Computed values

According to GGA-PBE, kalsilite (AlKSiO$_4$) (P6$_3$, #173) has a CBM effective mass of 0.50 mₑ. At the GGA-PBE level, MoPtS$_4$ (P2/m, #10) shows a mean density of states in a window of roughly ±0.2 eV centred on E$_F$ of 0.560 states/eV per atom. At the GGA-PBEsol level, RuO2 (P42/mnm) (at 3 GPa) shows an average volume per atom of 10.2 Å³ per atom. Experimentally, RuO2 (P42/mnm) at ambient pressure has a volume of 10.46 Å³/atom (diffraction). According to PET-OMat-S+D3(BJ) (machine-learned potential), I-AuBr has an average volume per atom of 28.2 Å³ per atom. When it is measured, the volume is 27.85 Å³/atom (diffraction). At the HSE level, trigonal Te (+2% biaxial strain in the (0001) plane) shows a calculated minimum vertical band gap of 0.821 eV. As measured, unstrained Te (P3121) has a band gap of 0.33 eV (0 K, direct). According to LDA, Cs$_6$O$_2$ICl (P$\bar{6}$m2, #187) has an average volume per atom of 34.5 Å³ per atom. According to r²SCAN, ordered Hf$_{0.25}$Ti$_{0.75}$Si (Pmmm, #47) has an average volume per atom of 15.2 Å³ per atom. At the GGA-PBEsol level, SnNa$_2$As$_2$ (Ibam, #72) shows a CBM effective mass of 0.53 mₑ. According to PBE+D3(BJ), WMo3Se8 (P-6m2) (-0.5% uniaxial strain along [1-100]) (remark: without LO-TO splitting) has a maximum zone-center phonon frequency (no LO-TO splitting) of 350 cm-1. According to LDA, FeCo3PdNi3 (P-4m2) (-1.2% uniaxial strain along [001]) has a net magnetic moment μ of 1.20 μB per atom. According to GGA-PBE, an atomically thin sheet of InS (on the lattice of InSe) has an E$_{vac}$ − E$_{CBM}$ of 5.10 eV. At the LDA level, ordered Sn$_{0.5}$Si$_{0.5}$O$_2$ (C2, #5) (+2% biaxial strain in the (010) plane) (remark: doubtful) shows a hole conductivity effective mass (directional harmonic mean) of 6.223 mₑ.